Calculated properties

Crystal & Symmetry & System & Method & Result & experiment \\
\hline
lutetium nickel silicide LuNiSi$_{3}$ & Cmmm, No. 65 & - & r2SCAN meta-GGA & average volume per atom 15.6 Å³ per atom & - \\
Na2BeB2O5 & C2/c & - & GGA-PBEsol & formation energy per atom -2.41 eV/atom & - \\
LiCoMnF6 & P42nm & transition: Néel & r²SCAN+U fit to orders, Monte Carlo & Néel point from a spin-model fit to magnetic orders 57 K & - \\
ScF$_{3}$ (scandium fluoride) & P-3m1, No. 164 & - & r2SCAN meta-GGA & average volume per atom 11.9 Å³ per atom & ScF3 (Pm-3m): volume 16.15 Å³/atom (300 K, diffraction) \\
Na2MgH4 & Pbam & - & HSE06 hybrid DFT & calculated band gap 4.47 eV & - \\
SmNiO$_{3}$ (samarium nickelate) & Pnma, No. 62 & - & GGA-PBE & shear modulus μ 67 GPa; Young's modulus 178 GPa & - \\
NaNiO$_{2}$ (sodium nickel oxide) & P2/c, No. 13 & - & r2SCAN meta-GGA & ρ$_{calc}$ 4.84 g/cm³; decomposition energy ΔE$_{d}$ (compound minus competing phases) 12 meV atom⁻¹; E$_{coh}$ 4.24 eV/atom & NaNiO2 (monoclinic low-temperature form, C2/m): density 4.72 g/cm³ \\
neodymium thallium antimonide NdTlSb$_{2}$ & Pmmn, No. 59 & without spin polarization & r²SCAN+rVV10 & formation energy per atom -0.67 eV/atom & - \\